Calculated properties

According to r²SCAN, LiAgTa2O6 in R3 (-1.5% biaxial strain in the (0001) plane) has a calculated smallest direct gap of 2.476 eV. According to PBEsol, a sheet of WNbS₂Se₂ (+0.5% uniaxial strain along a shortest lattice vector) has a transverse strain in the plane of -0.113 %. According to r²SCAN, ordered Sn₀.₂₅Si₀.₇₅O₂ in P2/m (+1.5% uniaxial strain along [001]) has a hole mass (harmonic mean over directions) of 1.389 m_e, an energy relative to the unstrained cell of 1.615 meV/atom and a uniaxial stress, positive in tension of 4.227 GPa. According to LDA, AlFeBi₂O₆ in Pmm2 (remark: not the ground state; doubtful) has an electron effective mass of 2.04 m_e. At the PBE level, ZrTiS4 in P-4m2 shows a formation energy of -1.1 eV/atom. According to PBE, sulvanite Cu3NbSe4 in P-43m has a formation energy of -0.5 eV/atom. At the r²SCAN level, spinel magnesium thiochromite (on the lattice of CdCr2S4) shows a magnetic moment of 0.9 μB/atom. According to PBEsol, ordered In₀.₈Ga₀.₂As in Imm2 has a volume of 27 Å³/atom. According to r²SCAN, SbFeO₂F₂ in C2/c (-1% biaxial strain in the (100) plane) has a volume of 13 Å³/atom. In experiments on unstrained SbFeO2F2 (C2/c), the volume is 13.15 Å³/atom (293 K, diffraction). According to PBE, ordered Ge₀.₅Si₀.₅O₂ in Cmmm (on the lattice of SnSiO4) has a calculated band gap of 0.8 eV. At the LDA level, ordered Ge₀.₅Si₀.₅C in P6̄m2 (+1.5% biaxial strain in the (0001) plane) shows a calculated smallest direct gap of 1.432 eV. At the PBE level, delafossite CuInO₂ in R3̄m shows a volume of 14 Å³/atom. In the lab, it shows a volume of 13.60 Å³/atom (diffraction). At the r²SCAN level, PtHg2 in P4/mmm (+3% uniaxial strain along [110], other dimensions held) shows a density of states within about 0.2 eV of the Fermi level of 0.319 states/eV per atom, a mean Fermi velocity of 9.706 10⁵ m/s and a uniaxial stress, positive in tension of 2.799 GPa. At the PBEsol level, CuBaP in P6₃/mmc shows a density of states within about 0.2 eV of the Fermi level of 0.152 states/eV per atom. At the PBEsol level, B27 iron monoboride (remark: doubtful) shows a density of states within about 0.2 eV of the Fermi level of 0.785 states/eV per atom. At the PBE level, Zn₅La in P6/mmm shows a volume of 18 Å³/atom. When it is measured, the volume is 18.36 Å³/atom (296 K, diffraction). At the PBEsol level, ScLuSi₂O₇ in C2 (+3.6% biaxial strain in the (100) plane, other dimensions held) shows an electron effective mass of 2.40 m_e. According to PBEsol, MgZr2O5 in Cmcm (remark: doubtful) has a hole mass (harmonic mean over directions) of 1.143 m_e. At the PBEsol level, CrPAs in C2/m (+3% shear strain between [010] and [001]) shows a density of states within about 0.2 eV of the Fermi level of 0.260 states/eV per atom, an energy relative to the unstrained cell of 3.394 meV/atom and a shear stress of 2.699 GPa. At the r²SCAN level, Pb₃Si₅ in Pmm2 (+2% biaxial strain in the (001) plane) shows a lattice constant a of 4.138 Å, a lattice constant b of 4.329 Å, a lattice constant c of 12.23 Å, a density of 5.776 g/cm³, a mean distance to the nearest neighbour of 2.523 Å and a shortest distance from Si to its first shell of neighbours of 2.425 Å. At the PET-OMAD-S (machine-learned potential) level, Nb₂CSi in Pmmn (at 8 GPa) shows a volume of 13 Å³/atom. At the PBE level, B2 nickel monoaluminide in Pm3̄m (-1.5% biaxial strain in the (111) plane) shows a calculated band gap of 0.0 eV. In the lab, unstrained NiAl (CsCl structure, Pm-3m) shows a band gap of 0 eV (metallic, no gap). At the PW91 level, Mo₂Ti₂CN in I4̄m2 shows a density of states within about 0.2 eV of the Fermi level of 0.826 states/eV per atom. At the PBEsol level, Li₄NCl in R3̄m (-1% biaxial strain in the (0001) plane) shows a lattice constant a of 3.576 Å, a lattice constant c of 19.71 Å, a density of 1.763 g/cm³, a mean distance to the nearest neighbour of 2.061 Å, a shortest distance from Cl to its first shell of neighbours of 2.481 Å and a longest distance from Cl to its first shell of neighbours of 2.481 Å. In the lab, unstrained Li4NCl (R-3m) shows a = 3.662, c = 19.772 Å (powder). According to LAK, Au₃AgSe₂ in R3̄m has a density of states within about 0.2 eV of the Fermi level of 0.458 states/eV per atom. At the r²SCAN level, Pb₂CGe in P6̄m2 (remark: doubtful: the k-mesh, or the interpolation on it, may be too coarse) shows a density of states within about 0.2 eV of the Fermi level of 0.819 states/eV per atom and a mean Fermi velocity of 4.637 10⁵ m/s. According to PBEsol, platinum monosilicide (PtSi) in P6₃/mmc has a density of states within about 0.2 eV of the Fermi level of 0.348 states/eV per atom and a mean Fermi velocity of 8.884 10⁵ m/s. According to SevenNet-l3i5 (machine-learned potential), MnCoP in Pnma has a formation energy of -0.7 eV/atom. According to SevenNet-0 (machine-learned potential), high-temperature Ti₃Na₂Cl₈ has a volume of 24 Å³/atom. In experiments on it, the volume is 24.20 Å³/atom (diffraction). At the r²SCAN level, Ru₆Ta₅Ti in P2/m (at 6 GPa) shows a lattice constant a of 5.374 Å, a lattice constant b of 4.330 Å, a lattice constant c of 7.892 Å, a density of 14.17 g/cm³, a mean distance to the nearest neighbour of 2.624 Å and a shortest distance from Ta to its first shell of neighbours of 2.609 Å. At the PW91 level, Sn₃Na in Pm3̄m (-2.4% uniaxial strain along [001]) shows a density of states within about 0.2 eV of the Fermi level of 0.431 states/eV per atom. According to PBE, ordered CdSe₀.₄Te₀.₆ in R3̄m has a volume of 27 Å³/atom.